| formula | space group | case | lab value | theory | remark | result |
|---|---|---|---|---|---|---|
| Cd4SSe2Te | P3m1, No. 156 | - | - | mTASK | - | hole effective mass (harmonic mean over directions) 0.390 m0 |
| BaMn2Sb2 | I4/mmm | +2% uniaxial strain along [100] | - | PBEsol | not the ground state | lowest optical phonon frequency at Γ (imaginary shown as negative) 26.71 cm-1 |
| Ge2AsP | I41md | - | - | mBEEF | doubtful: it includes the strain energy of another functional's geometry | mixing enthalpy with respect to I4mm GeP and I4mm GeAs 11.71 meV atom⁻¹ |
| NbMoN | P4/nmm | - | - | vdW-DF3-opt2 | - | density of states within about 0.2 eV of the Fermi energy 0.307 states/eV per atom |
| CrB-type YCo | - | - | - | PBEsol | - | average volume per atom 19.2 A^3/atom |
| Ta5Al | Cmmm, No. 65 | - | - | EAM (force field) | doubtful: it relaxed to a cell whose proportions differ from the given one's by over 8% | average volume per atom 18.2 A^3/atom |
| GeTe | P3m1 | - | - | LDA | - | density of states within about 0.2 eV of the Fermi energy 0.168 states/eV per atom; mean Fermi velocity ⟨vF⟩ 6.487 10⁵ m/s |
| Pd2In | R3m, No. 160 | - | Pd2In (Pnma): formation enthalpy -181.2 kJ/mol (powder, 320 K, liquid-tin solution calorimetry) | BEEF-vdW | - | formation energy -0.24 eV per atom |
| Ti6Nb2Pd3Pt | I4mm, No. 107 | - | - | PET-OMAD-S (machine-learned potential) | - | maximum zone-centre phonon frequency ω_max of the modelled cell 273.5 cm-1 |
| Hg4Zn2S3Se3 | P3m1 | -0.75% biaxial strain in the (0001) plane | - | r2SCAN | - | total energy per atom referenced to zero strain 0.787 meV atom⁻¹; mean biaxial stress (tension positive) -0.665 GPa |
| BaCaF2 | R-3m, No. 166 | - | - | LDA | - | lowest optical phonon frequency at Γ (imaginary shown as negative) 109.5 cm-1 |
| Cr2FeAl | Pmmm | -1.2% biaxial strain in the (001) plane | - | SCAN+rVV10 | doubtful | density of states within about 0.2 eV of the Fermi energy 0.386 states/eV per atom; mean Fermi velocity ⟨vF⟩ 3.212 10⁵ m/s; spin polarization near the Fermi level -33.61 %; maximum site-projected spin moment 2.696 μ_B; total energy per atom referenced to zero strain 3.891 meV atom⁻¹; mean biaxial stress (tension positive) -4.547 GPa |
| Ta3FeRh2 | P4/mmm | on the lattice of Hf3FeRh2 | - | LAK | - | density of states within about 0.2 eV of the Fermi energy 0.896 states/eV per atom; spin polarization near the Fermi level 22.80 %; maximum site-projected spin moment 2.445 μ_B |
| Al3InN4 | P-43m, No. 215 | - | - | HSE06 | - | calculated band gap Eg 3.76 eV |
| Ga2Al2PAs3 | Pmm2, No. 25 | - | - | r2SCAN | - | lattice constant a 3.976 Å; unit-cell parameter b 7.953 Å; cell length c 5.615 Å; crystallographic density Dx 4.201 g/cm3; average nearest-neighbor distance 2.414 Å |
| TiIrGe | P-6m2, No. 187 | +1.5% strain along the [0001] axis, no transverse cell relaxation | unstrained TiIrGe (Pnma): band gap 0 eV (a metal, no gap) | v2-sregTM | - | calculated band gap Eg 0.00 eV |